Simulation summary

formula & symmetry & system & method & result & expt. \\
\hline
AlNi$_6$Zr & P4/mmm & biaxial ε$_∥$ = +1.5%, (110) plane & EAM (force field) & atomic volume 12.7 Å3/atom & - \\
Ge$_2$Si$_3$Sn$_5$ & Imm2 & - & BEEF-vdW & electronic density of states near the Fermi level (within about 0.2 eV) 0.130 states/eV per atom & - \\
H$_4$KPd$_2$Rb$_3$ & Amm2 & - & MACE-MPA-0 (machine-learned potential) & heat of formation -0.26 eV/atom & - \\
ClCs$_5$I$_4$ & Immm & - & rev-vdW-DF2 & heat of formation -1.87 eV/atom & - \\
PbCl4 & I-42m & - & r²SCAN+D3(BJ) & calculated electronic band gap 2.07 eV & - \\
GaInTe$_2$ & I4/mcm & uniaxial strain ε = -1.5% along [100] & LDA & atomic volume 27.9 Å3/atom & - \\
AlAs$_2$B$_4$P$_3$ & R3m & - & r²SCAN & electron band mass 0.32 m0 & - \\
EuLiSF & P4/nmm & - & SevenNet-l3i5 (machine-learned potential) & G$_H$ 29.51 GPa; Young's modulus E in the Hill approximation 75.37 GPa; elastic stiffness coefficient c$_{11}$ 106.7 GPa; elastic stiffness coefficient c$_{12}$ 28.04 GPa; elastic stiffness coefficient c$_{13}$ 39.85 GPa; elastic stiffness coefficient c$_{33}$ 79.52 GPa & - \\
GaMoNi$_2$ & P4/mmm & - & HSE & electronic density of states near the Fermi level (within about 0.2 eV) 0.516 states/eV per atom; G$_H$ 92.32 GPa; Young's modulus E in the Hill approximation 242.5 GPa; elastic stiffness coefficient c$_{11}$ 348.3 GPa; elastic stiffness coefficient c$_{12}$ 139.9 GPa; elastic stiffness coefficient c$_{13}$ 175.8 GPa & - \\
W2Ru3Al & P4/mmm & on the lattice of Ti2Ru3Al & HSE & calculated electronic band gap 0.00 eV & - \\
I$_2$KTl & R3m & - & WC & atomic volume 41.5 Å3/atom & - \\
CsCl-type CoFe & - & biaxial ε$_∥$ = -1.2%, (110) plane & HISS & atomic volume 11.6 Å3/atom & unstrained CoFe (Pm-3m): volume = 11.66 Å³/atom (diffraction) \\